Simulation summary

At the PET-OMat-S (machine-learned potential) level, Cd3Hg5Se4Te4 (No. 160) shows an atomic volume of 33.6 Å^3/atom. According to GGA-PBEsol, γ-MnS (3 GPa) (remark: not the ground state) has a magnetization M of 2.33 μB/atom. At the r²SCAN level, Al4CdSb4Te (No. 160) shows a directionally averaged hole effective mass (harmonic mean) of 0.226 m0. At the PET-OMat-S (machine-learned potential) level, Ca4SbAsBr2 (I-4m2) shows an E_form of -1.52 eV atom⁻¹. According to SCAN+rVV10, TiS3 (P21/m) (+4.5% shear strain between [010] and [001]) (remark: doubtful) has a directionally averaged hole effective mass (harmonic mean) of 0.686 m0. Measurements on unstrained TiS3 (P21/m) find a hole mass of 0.37 m_e (along a, nano-ARPES). According to r²SCAN, Al2Ti (No. 59) (-0.75% (001) biaxial strain) has a maximum distance from Ti to its first-shell neighbors of 3.061 Å and a lattice strain Δd/d0 of the (001) planes of 0.441 %. At the HSE level, NiTe2 (No. 63) (remark: doubtful: it includes the strain energy of another functional's geometry) shows an energy relative to the R-3m phase of 41.66 meV/atom. At the HSE level, MgIn2HfN4 (P2/m) shows an E_onset (α = 10 μm⁻¹) of 3.812 eV, a reflectance at 589 nm of 21.36 %, a refractive index n (λ = 589 nm) of 2.719, an optical extinction coefficient at a wavelength of 589 nm of 0.000, a refractive index n (λ = 193 nm) of 2.721 and an optical extinction coefficient at a wavelength of 193 nm of 1.692. According to rVV10, BrPPbSr (No. 25) has a lowest optical phonon frequency at Γ (imaginary shown as negative) of -31.03 cm^-1. At the r²SCAN level, Ag3Al2Sr (No. 191) (+3% strain along [0001], no Poisson relaxation) (remark: doubtful) shows a strain energy per atom of 7.119 meV/atom. According to SOGGA, FrMnSb (P4/nmm) has a magnetization M of 0.00 μB/atom. According to OFR2, K2AlF6 (P-3m1) (at 10 GPa) has an electronic DOS in a window of about ±0.2 eV centered on the Fermi energy of 1.270 states/eV per atom. At the r²SCAN level, BiPSb2Sc4 (No. 164) shows a bulk modulus K of 76 GPa. At the GGA-PBEsol level, AuPd3Zr4 (No. 6) shows an E_form of -0.64 eV atom⁻¹. At the HSE06+BSE level, F3PS (No. 31) (8 GPa) shows a ground-state direct-exciton binding energy of 2.221 eV, an energy of the first bright exciton of 4.152 eV and a n at 589 nm including e–h interaction of 1.749. At the GGA-PBEsol level, ordered In0.6Ga0.4As (No. 5) (+2.4% (100) biaxial strain) shows an atomic volume of 26.6 Å^3/atom.